At the PET-OMat-S (machine-learned potential) level, a tin-for-indium substitution (Sn_In) (next to 6 Sb) in InSb [Cmcm, #63] (site fraction 1/12) shows a substitutional energy of 0.13 eV. According to HSE06@PBE, Bi3LiNa2S6 [C2/m, #12] has a computed VBM–CBM gap of 2.07 eV. According to DFT-PBE, a (100) film of MgSiO3 (about 12 Å thick (on the ordered crystal's own axes), with Se for the outermost O) has a computed Eg (direct) of 0.792 eV. According to DFT-PBE, the AlGaO3(11-20) surface [R3c, #161] (film 7.3 angstroms in thickness) has an E_vac − E_VBM of 7.07 eV. According to DFT (r2SCAN), an ultrathin sheet of SbTaSe4 [Cm, #8] (1 monolayer) has a work function φ of 5.51 eV. At the PET-OMAD-S (machine-learned potential) level, the AlGaSb2(11-20) surface [R3m, #160] (film 6.6 angstroms in thickness) shows a surface energy per unit area of 0.57 J m⁻². At the PBE+D3(BJ) level, a neutral vacancy on the sulfur sublattice (V_S) (site 1 of 3) in Sn2S3Te [P3m1, #156] (supercell size: 24 atoms) shows a density of electronic states g(E) within roughly 0.4 eV on either side of the Fermi level of 0.275 states/eV per atom. At the DFT-PBE level, the corundum-type Ti2O3(0001) surface [R-3c, #167] (film 6.9 angstroms in thickness) shows a density of electronic states g(E) within roughly 0.2 eV on either side of the Fermi level of 1.225 states/eV per atom. According to DFT-PBEsol, an antimony-for-selenium substitution (Sb_Se) in PdSe2 [Pa-3, #205] (site fraction 1/16) has a density of electronic states g(E) within roughly 0.4 eV on either side of the Fermi level of 0.553 states/eV per atom. According to revTPSS, Al2WMo3 [P2/m] (remark: doubtful: it includes the strain energy of another functional's geometry) has a WMo–AlMo mixing energy (P2/m endmembers as reference) of 19.92 meV per atom. According to DFT-PBE, a germanium-for-antimony substitution (Ge_Sb) (site 2 of 5) in Ga4In2PSb5 [Pm, #6] (site fraction 1/10) has a substitutional energy of 0.42 eV. According to DFT (r2SCAN), RhLaGe3 [I4mm, #107] has a ΔEf of -0.81 eV atom⁻¹. According to HSE06@PBE, an ultrathin sheet of MoWS4 [Pm, #6] (thickness of 4 layers) has a computed Eg (direct) of 2.050 eV. Experimentally, bulk Mo0.5W0.5S2 (alloy, 2H, P63/mmc) has a smallest direct gap of 1.94 eV (80 K, reflectance spectroscopy). At the PBE+D3(BJ) level, 3R-NbSe2 [R3m, #160] shows a computed VBM–CBM gap of 0.00 eV. In experiments on NbSe2 (P63/mmc), the band gap is 0 eV (a metal, no gap). According to SevenNet-0 (machine-learned potential), MoP [P-6m2, #187] has an atomic volume of 14.6 Å3/atom. Measurements on MoP (P-6m2) find a volume of 14.35 Å³/atom (diffraction). At the DFT-PBEsol level, the (0001) surface of D019 Ti3Sn [P63/mmc] (4.7 Å film) shows an average nearest-neighbor distance of 2.727 Å, a geometric slab thickness excluding atomic radii of 2.968 Å and a shortest interatomic distance of 2.650 Å. According to revPBE, the AlPtCo2(110) surface [Pmmm, #47] (film 8.5 angstroms in thickness) has a density of electronic states g(E) within roughly 0.2 eV on either side of the Fermi level of 1.289 states/eV per atom, a DOS spin polarization near EF of -66.49 % and a maximum atom-resolved spin moment of 1.539 Bohr magnetons. At the DFT (LDA) level, WHfN2 [P-6, #174] (remark: doubtful: it includes the strain energy of another functional's geometry) shows a ΔEf of -1.46 eV atom⁻¹. At the non-SCC DFTB (tight binding) level, 2H-SiC [P63mc, #186] shows an atomic volume of 10.6 Å3/atom. In the lab, SiC (P63mc) shows a volume of 10.34 Å³/atom (diffraction). According to DFT-PBEsol, a phosphorus-for-antimony substitution (P_Sb) (6-fold site) in InFe2Sb [P-6m2, #187] (P doping level: 11.1%) has a density of electronic states g(E) within roughly 0.4 eV on either side of the Fermi level of 0.855 states/eV per atom, a DOS spin polarization near EF of -28.69 %, a net magnetic moment of the simulation cell (spin only) of 33.57 Bohr magnetons and a maximum atom-resolved spin moment of 2.081 Bohr magnetons. At the DFT-PBEsol level, the L11 CuNi(11-20) surface (film 7.4 angstroms in thickness) shows an average nearest-neighbor distance of 2.396 Å, a geometric slab thickness excluding atomic radii of 6.140 Å and a shortest interatomic distance of 2.340 Å. According to DFT (LDA), Na2Ta2S5O [I4/mmm] has a computed VBM–CBM gap of 0.00 eV. At the PBE+D3(BJ) level, an ultrathin sheet of Sn4S5Se3 [Cm, #8] (thickness of 2 layers) (remark: doubtful) shows a conduction band minimum below the vacuum level of 5.18 eV. At the DFT-PBEsol level, the AlIn2Sb3(11-20) surface [P3m1, #156] (film 4.5 angstroms in thickness) shows a surface energy per unit area of 0.41 J m⁻².